Computed values

CuCd2GaTeS3 (space group Cm)
functional: DFT-r2SCAN
volume: 24.0 Å³/atom

PdS2 (space group Pnnm)
functional: PET-OMat-S (machine-learned potential)
volume: 18.0 Å³/atom
lab value: PdS2 (Pbca): volume = 18.99 Å³/atom (diffraction)

Au1 Bi1 Sr1 (space group F$\bar{4}$3m)
functional: r2SCAN+rVV10
volume: 29.7 Å³/atom
lab value: Au1 Bi1 Sr1 (P63/mmc): volume = 28.80 Å³/atom (diffraction)

Ni5Si (space group Pmmn)
functional: DFT-PBEsol
volume: 10.4 Å³/atom

As2 Cr1 La1 (space group R$\bar{3}$m)
functional: DFT-PBEsol
volume: 20.9 Å³/atom

Al1 Ti2 W1 (space group Fm$\bar{3}$m)
functional: PET-OMAD-S (machine-learned potential)
volume: 15.5 Å³/atom

Pt3 Rh1 (space group P4/mmm)
functional: MACE-MPA-0 (machine-learned potential)
volume: 15.3 Å³/atom

Ag2 Cu1 Mg1 (space group I4/mmm)
functional: DFT-PBEsol
volume: 15.6 Å³/atom

Cd1 Pb2 S3 (space group Immm)
functional: SevenNet-l3i5 (machine-learned potential)
volume: 24.9 Å³/atom

Cr3Ge (space group Pm-3n)
functional: DFT-PBEsol
volume: 11.6 Å³/atom

Ba1 P2 Ti1 (space group P4/nmm)
functional: MACE-MPA-0 (machine-learned potential)
volume: 25.5 Å³/atom

Al1 Se4 Ta1 (space group P2/m)
functional: rev-vdW-DF2
volume: 23.3 Å³/atom

Cs2RuF2I4 (space group I4/mmm)
functional: DFT-r2SCAN
volume: 40.2 Å³/atom

Ba2 F2 Fe2 O1 Se2 (space group I4/mmm)
functional: CHGNet 0.3.0 (machine-learned potential)
volume: 20.1 Å³/atom
lab value: volume = 19.08 Å³/atom (293 K, diffraction)

Cr1 Hf1 P1 (space group P$\bar{6}$2m)
functional: DFT-PBEsol
volume: 13.9 Å³/atom

Cs2YbBr3Cl (space group Immm)
functional: PET-OMat-S (machine-learned potential)
volume: 39.1 Å³/atom